First-principles data

With GGA-PBEsol, we obtain for trigonal NaLi2YP2 in P-3m1, trigonal a mean sound velocity (Debye average) of 4.25 km s⁻¹, a longitudinal sound velocity along the fastest direction of 7.01 km s⁻¹, a lowest elastic wave velocity along any direction of 3.12 km s⁻¹, an acoustic impedance Z (polycrystal) of 18.4 MRayl and a minimum lattice thermal conductivity at 300 K (Cahill model) of 1.01 W/m·K.
With r²SCAN, we obtain for the (001) surface of LuRu2Si2 in I4/mmm a work function Φ of 2.69 eV.
With r²SCAN, we obtain for MgTa2S4 in C2/m a mean atomic volume of 18.1 Å³ per atom.
With r2SCAN+rVV10, we obtain for Rb2Mn3SnAs4 in C222 a mean atomic volume of 25.7 Å³ per atom.
Calculations on rhombohedral LuAu2Zn in R-3m, rhombohedral with r²SCAN yield a mass per unit volume of 13.98 g/cc, a decomposition energy (negative if stable) of 53 meV atom⁻¹, an energy of cohesion of 3.81 eV/atom and a N(E_F) of 0.39 per eV per atom.
Calculations on orthorhombic CeRhZn in Pnma, orthorhombic with r²SCAN yield a mass per unit volume of 8.80 g/cc, a decomposition energy (negative if stable) of 10 meV atom⁻¹, an energy of cohesion of 4.32 eV/atom and a N(E_F) of 1.35 per eV per atom.
Calculations on tetragonal vanadium oxydifluoride (VOF2) in P4mm, tetragonal with HSE06+D3 yield a computed energy gap of 3.65 eV.
Calculations on tetragonal lithium ytterbium fluoride with r²SCAN yield a mean atomic volume of 11.6 Å³ per atom. Measurements on it find a volume of 11.63 Å³/atom (diffraction).
Calculations on monoclinic RbK3Pt2C4 in P21/m, monoclinic with HSE yield a computed energy gap of 1.81 eV.
Calculations on tetragonal copper manganese tin selenide (Cu2MnSnSe4) in I-4, tetragonal with HSE yield a computed energy gap of 0.95 eV. In the lab, it shows a band gap of 0.88 eV (kesterite, direct).
Calculations on cubic LaSn in Pm-3m, cubic with GGA-PBE yield a net magnetic moment μ of 0.00 μ_B/atom.
Calculations on tetragonal Mo3AlSi5 in I4mm, tetragonal (spin-unpolarized) with r²SCAN yield a mass per unit volume of 6.16 g/cc, an energy of cohesion of 5.31 eV/atom and a N(E_F) of 0.35 per eV per atom.
Calculations on monoclinic Na4SnO3 in Cc, monoclinic with r²SCAN yield an E_form of -1.55 eV/atom.
With r²SCAN, we obtain for trigonal Li6MgPb2 in P3m1, trigonal (spin-unpolarized) a shear elastic modulus of 25 GPa and a Young modulus of 58 GPa.
Calculations on hexagonal Cs4RbPtAu3 in P63/mmc, hexagonal with GGA-PBE yield an E_form of -0.18 eV/atom.
With r2SCAN+rVV10, we obtain for NaBaPd in Cmcm (no spin) a mass per unit volume of 4.45 g/cc, an energy of cohesion of 2.94 eV/atom and a N(E_F) of 0.362 per eV per atom.